Formula, Symmetry, Case, Functional, Remark, V/N [Å^3/atom], lab value
trigonal CdMnS₂, #164, -, DFT-r2SCAN, not the ground state, 19.1, -
orthorhombic Cd₂SnCuO₄, #25, -, DFT-PBE, -, 15.1, -
baddeleyite-type TaNO, -, "(001) biaxial strain, ε = -3%", DFT-PBE, -, 10.5, unstrained TaNO (P21/c): volume = 10.66 Å³/atom (diffraction)
A15 trivanadium silicide, -, -, DFT-PBE, -, 13.0, volume = 13.03 Å³/atom (diffraction)
tetragonal BaCaHf₂O₆, #123, -, DFT (LDA), -, 13.6, -
tetragonal Ba₂TiSnO₆, #123, -, DFT-PBE, -, 14.1, -
orthorhombic PtAgCuNi, #47, -, DFT-PBE, -, 14.0, -
MgSn2O5, Cmcm, -, DFT-PBEsol, -, 13.1, -
rhombohedral TiBiSc₂O₆, #155, under an applied pressure of 6 GPa, PET-OMat-S (machine-learned potential), -, 12.3, -
ZrMoS4, P-6m2, -, GFN1-xTB (tight binding), doubtful: it relaxed to a cell whose proportions differ from the given one's by over 8%, 19.5, -
NbTiSiGe, Pmmm, at 2.5 GPa, DFT-PBEsol, -, 15.3, -
trigonal Ge₂InGaTe₅, #156, "(0001) biaxial strain, ε = -2%", rev-vdW-DF2, -, 27.7, -